Computed values

Formula, Symmetry, System, Functional, Remark, Result, measured
ScZrRuRh, F-43m, -, r2SCAN meta-GGA, -, "density of states within about 0.2 eV of the Fermi level 0.334 states/eV per atom; Drude plasma energy (mean over directions) 3.780 eV; resistivity times mean free path, ρλ (mean over directions) 19.66 10⁻¹⁶ Ω m²", -
CoSi2 (cobalt disilicide), I4/mcm, under an applied pressure of 1.5 GPa, DFT-LDA, -, calculated band gap 0.00 eV, -
InGa6As5Sb2, Imm2, -1% (001) biaxial strain, DFT (PBEsol), without LO-TO splitting, top optical phonon 263 cm-1, -
monoclinic hafnium oxide, P21/c, under an applied pressure of 2 GPa, HSE06 hybrid DFT, -, calculated band gap 5.70 eV, HfO2 (P21/c) at ambient pressure: band gap = 5.9 eV
Rb2Pt3Te4, Fmmm, -, HSE06 hybrid DFT, -, calculated smallest direct gap 1.763 eV, -
AgCuF6, R-3, -, DFT (PBEsol), -, volume 13.4 Å³/atom, -
stannite-type CuMn2InSe4, I-42m, -, B3LYP, without LO-TO splitting, top optical phonon 207 cm-1, -
MgZnSe2, I-42d, -, DFT (PBEsol), -, longitudinal speed of sound in a polycrystal 4.412 km/s; transverse speed of sound in a polycrystal 2.176 km/s; elastic Debye temperature 251.3 K, -
ScAgGa2, P4/mmm, -, DFT (PBEsol), without LO-TO splitting, top optical phonon 247 cm-1, -
Sr2Pd3, Immm, -, HSE06 hybrid DFT, -, energy of formation -0.72 eV/atom, -
CdSnBr6, R-3, -, SevenNet-l3i5 (machine-learned potential), -, energy of formation -0.74 eV/atom, -
LaYGa2Ge2, P-3m1, -, HSEsol, -, calculated band gap 0.00 eV, -
CsBrF6 (cesium hexafluorobromate), R-3m, -, HSE06 hybrid DFT, -, volume 20.2 Å³/atom, CsBrF6 (R-3): volume = 17.48 Å³/atom (diffraction)
SiTe, Cmc21, -, MACE-MPA-0 (machine-learned potential), doubtful: it includes the strain energy of another functional's geometry, energy of formation -0.02 eV/atom, -
VFeO3, R3c, -, r2SCAN meta-GGA, -, density of states within about 0.4 eV of the Fermi level 0.703 states/eV per atom; spin polarisation near the Fermi level 13.97 %; largest spin moment on one atom 3.812 μB; energy of mixing from Fe2O3 and V2O3 in the R-3c structure -71.49 meV/atom, -
Cd3Ga3As3SeS2, Cm, -, DFT-LDA, -, calculated smallest direct gap 0.231 eV, -